formula & space group & case & theory & remark & result & experimental value \\
\hline
monoclinic As1 Pd2 Sn1 & P2$_1$/c & - & r²SCAN & - & calculated band-gap energy 0.0 eV & - \\
hexagonal Al9 B1 Ca1 O18 Ti1 & P6$_3$/m & - & r²SCAN & - & magnetic moment per atom 0.0 μB per atom & - \\
hexagonal Fe1 S6 Ta3 & P6$_3$22 & - & r2SCAN+rVV10 & - & magnetic moment per atom 0.0 μB per atom & - \\
CdZn3S4 & I-42m & - & HSE06+D3 & - & calculated band-gap energy 3.0 eV & Cd0.25Zn0.75S (alloy, P63mc): band gap = 3.2 eV (film, optical absorption) \\
Sb2Te2S & R-3m & - & r2SCAN's bands fitted to HSE06's (with spin-orbit coupling) & - & E$_{CBM}$ − E$_{VBM}$ of the bands used (HSE06+SOC) 0.21 eV & - \\
NaV(HAsO4)(AsO4) & Pc & - & r2SCAN+U & the magnetic order is undecided & maximum local magnetic moment 0.80 Bohr magnetons; magnetization 0.08 T; FM stabilisation energy against the most favourable competing order 0.0 meV per magnetic atom & - \\
CuAu-I InAlAs$_2$ (001) surface & - & - & r²SCAN & - & specific surface energy 0.9 J m⁻² & - \\
CuZr4S8 & F-43m & (100) surface & r²SCAN & - & specific surface energy 0.5 J m⁻² & - \\
orthorhombic Ge1 Pt2 Y1 & Pnma & - & r²SCAN & - & rms Fermi velocity 3.91 10⁵ m/s; a-axis plasma energy ħω_p 2.12 eV; intraband plasma frequency for b-axis polarisation 3.10 eV; ω$_p$ (E ∥ c) 2.73 eV & - \\
L21 Ru$_2$CrGe & - & - & r²SCAN & - & TDDFT absorption depth at 30.4 nm 20.4 nm; TDDFT absorption depth at 58.4 nm 6.3 nm; TD-DFT reflectivity R at λ = 30.4 nm 0.70 %; TD-DFT reflectivity R at λ = 58.4 nm 19.8 % & - \\
hexagonal N1 Sb1 Sr3 & P6$_3$/mmc & - & HSE06, with r2SCAN's spin-orbit correction & - & calculated energy gap of the photodiode's absorbing layer 1.48 eV & - \\
chalcopyrite CuGaSe$_2$ & - & temperature: 300 & HSE06 & - & lattice thermal conductivity along the most conductive direction at 300 K from the Boltzmann transport equation with HSE06 7.80 W/(m K); isotropic average of κ$_l$ at 300 K in the absence of isotopic disorder (HSE06 Boltzmann transport calculation) 7.09 W/(m K); τ$_{4ph}$⁻¹/τ$_{tot}$⁻¹ for heat-carrying phonons at T = 300 K (HSE06, Boltzmann equation) 13.6 %; cutoff MFP giving half of the total lattice thermal conductivity at 300 K by the BTE with the HSE06 hybrid functional 233.9 nm; lattice thermal conductivity κ$_a$ at 300 K (Boltzmann transport, HSE06 hybrid functional) 6.66 W/(m K); κ$_{ph}$,b (300 K, HSE06 BTE) 6.66 W/(m K) & - \\